Simulation summary

HSE06 run on SnSi6C (P-42m), -1.2% biaxial strain in the (001) plane finished: strain energy per atom = 3.189 meV/atom, average in-plane stress (tensile positive) = -2.358 GPa
PBEsol run on Ti2InSb3 (P-4m2, no. 115) finished: lowest q = 0 optical phonon frequency ν_opt (minus sign if imaginary) = 66.30 cm-1, ρ_ab (phonon-limited, 300 K) = 31.79 μΩ·cm, ρ_ph(300 K) along c = 141.1 μΩ·cm, EPC constant λ = 0.394, electron MFP at 300 K = 5.368 nm
r2SCAN run on Al5PAsSb3 (R3m, no. 160) (remark: without LO-TO splitting) finished: highest optical phonon frequency at Γ = 428 cm-1
mBEEF run on BaNiSi2 (R3m, no. 160) finished: D(E) averaged from about 0.2 eV below to about 0.2 eV above E_F = 0.367 states/eV per atom, average electron speed at the Fermi level = 4.427 10⁵ m/s
HSE06 run on hafnia (Pca2_1, no. 29), +2.4% shear, axes [100] and [010] finished: computed lowest direct bandgap = 6.245 eV; vs lab value: unstrained HfO2 (phase not stated): smallest direct gap 5.9 eV
SOGGA run on KPH2 (Imm2, no. 44) finished: volume = 19 Å^3/atom
MACE-MPA-0 (machine-learned potential) run on Sr2TiNbO6 (I4/m) finished: volume = 13 Å^3/atom
vdW-DF2 run on Na2MgSbH (P4/mmm, no. 123) finished: computed energy gap = 0.0 eV
PBEsol run on In6NP4As (P3m1, no. 156) finished: E_f = -0.1 eV per atom
PBEsol run on Ti2Ru (Cmcm, no. 63) finished: electron-phonon resistivity at 300 K = 22 μΩ·cm
HSEsol run on epsilon-indium monoselenide (P-6m2, no. 187), external pressure of 4 GPa finished: computed lowest direct bandgap = 1.190 eV; vs lab value: InSe (P-6m2) at ambient pressure: band gap 1.31 eV (4 K, near-band-edge photoluminescence peak)
vdW-DF-C09 run on LaPtAu2 (I4/mmm, no. 139) finished: volume = 20 Å^3/atom